Calculated properties

r²SCAN gives the point defect Te_As in BiAsSe (No. 62) (1 in 8) a unit-cell edge length a of 8.451 Å, a b-axis lattice constant of 3.880 Å, a cell parameter along the c axis of 10.23 Å, a ⟨d⟩ from the doped site to its 3 NNs of 2.857 Å and a relative change in mean atomic volume of 1.587 %. PET-OMAD-S+D3(BJ) (machine-learned potential) gives the point defect Ga_Cd (next to 3 S and 1 Se) in Cd₂Zn₃SSe₄ (No. 160) (1 in 8) a ΔE_sub of 0.23 eV. PBEsol gives a FeAl₆Ge₂(101̄0) slab (No. 189) (5.8 Å film) a mean density of states in a window of roughly ±0.2 eV centred on EF of 0.420 states/eV per atom. PBEsol+D3 gives Cu₄Sn₃Pb₅ (No. 215) (remark: doubtful: it includes the strain energy of another functional's geometry) a formation enthalpy of 0.14 eV per atom. r2SCAN+D3(BJ) predicts that an ultrathin sheet of Mg₂Al₂Se₃Te₂ (No. 164) (2 layers) has an energy of cleavage of 0.26 J/m². HSE06 predicts that a Sc₄FeGa(010) slab (No. 15) (11.5 Å film) has a computed band gap Eg of 0.00 eV. PBEsol predicts that the neutral point defect V_Se (site 1 of 2) in Zn₃SSeTe (No. 6) (24-atom cell, from the pure elements) has a formation energy of 3.29 eV. PBEsol gives the point defect N_C (next to 6 Ti) in Ta₂Ti₃C₅ (No. 166) (1 in 20) a ΔE_sub of -2.12 eV. OFR2 gives PtCoO₂ delafossite a computed band gap Eg of 0.00 eV. Measurements on PtCoO2 (R-3m) find a band gap of 0 eV (delafossite 3R, metallic, no gap). HSE06 gives CaCu₂Al (No. 194) a mean density of states in a window of roughly ±0.2 eV centred on EF of 0.348 states/eV per atom. HSE06 predicts that Cd₅ZnS₄Se₂ (No. 25) has a mean atomic volume of 25.6 Å³ per atom. HSE06 predicts that Pb substituting for Mg in MgAg2Zn (Fm-3m) (1 in 8) has a ΔE_sub of 1.24 eV. r²SCAN gives a Co₂WSi₂(100) slab (No. 139) (5.3 Å film) an avg. NN distance rNN of 2.248 Å, a slab thickness d between the centres of the outermost atoms of 3.903 Å and a minimum interatomic distance of 2.136 Å. PBEsol predicts that a CoNi₃Cu₃(112̄0) slab (No. 160) (3.7 Å film) has a WF of 4.56 eV. BEEF-vdW gives the (110) surface of BaZrF6 (Cmme) (6.3 Å film) (remark: doubtful: it includes the strain energy of another functional's geometry) a γ_surf of 0.24 J/m². rMS-RPBEl gives a Ge(100) slab (No. 96) (5.9 Å film, hydrogen-capped) an IP of 5.11 eV. HSE06 gives a Sc₄GaGeC₂(112̄0) slab (No. 187) (6.5 Å film) (remark: doubtful: it includes the strain energy of another functional's geometry) a γ_surf of 1.46 J/m². HISS gives the (110) surface of Ac2Cu2O5 (C2/m) (7.8 Å film) an electron affinity (EA) of 2.16 eV. LDA gives the point defect La_U (next to 2 Fe and 12 Si) in U₃Fe₂Si₇ (No. 10) (1 in 6) (remark: doubtful: it includes the strain energy of another functional's geometry) a ΔE_sub of 0.42 eV. HISS gives In substituting for Au (next to 6 Sb) in Au4GeSb3 (Pm-3m) (1 in 16) a mean density of states in a window of roughly ±0.4 eV centred on EF of 0.342 states/eV per atom. MACE-MPA-0 (machine-learned potential) predicts that TaRhCu₂Ni₂ (No. 44) has a bulk modulus of 209 GPa. r2SCAN+rVV10 gives the (110) surface of ScNiAl4 (P21/m) (3.8 Å film) a γ_surf of 1.84 J/m². MEAM (force field) gives Mn₂FeCo (No. 160) (remark: without LO-TO splitting) an ω_max(Γ) of 268 cm-1. r²SCAN predicts that the neutral point defect V_In (site 2 of 2) in In₃GaAl₂Sb₆ (No. 3) (24-atom cell) has an average outward displacement of the defect's nearest neighbors of -0.259 Å and a largest host-atom relaxation distance of 0.377 Å.